DFT results

1. RuIr₃GaGe₃ in R3: r2SCAN+rVV10 modulus of elasticity in shear 37 GPa, tensile modulus 101 GPa
2. Ti8C5 in R-3m: DFT-r2SCAN cell volume per atom 12.4 A^3/atom
3. Sn₄O₃S in R3: HSE06, on the structure from r2SCAN+rVV10 HSE06 electronic dielectric constant 7.84
4. Al₂O₃ (aluminium oxide) in Pnma: DFT-HSE06 cell volume per atom 9.3 A^3/atom; vs experiment: Al2O3 (R-3c): volume = 8.47 Å³/atom (diffraction)
5. CdBe₃Se₄ in Pmn2₁: DFT-r2SCAN clamped-ion permittivity ε_∞ computed with the r2SCAN functional 5.87
6. ZrNb₂Te₆ in P3̄1m: r2SCAN+D4 B_0 26 GPa
7. Rb₂KBi₃O₉ in P4/mmm: DFT-r2SCAN modulus of elasticity in shear 81 GPa, tensile modulus 194 GPa
8. YRuGeH in P4/nmm: DFT-r2SCAN B_0 106 GPa
9. Zr₈Re in C2/m, (311) facet: DFT-r2SCAN surface energy 1.76 J m-2
10. Co₄Ni₄Cu in I4/mmm: DFT-r2SCAN heat of formation 0.05 eV per atom
11. perovskite GdTiO₃: DFT-r2SCAN modulus of elasticity in shear 81 GPa, tensile modulus 213 GPa
12. NF₃ (nitrogen(III) fluoride) in F23: DFT-HSE06 calculated E_g^dir 8.62 eV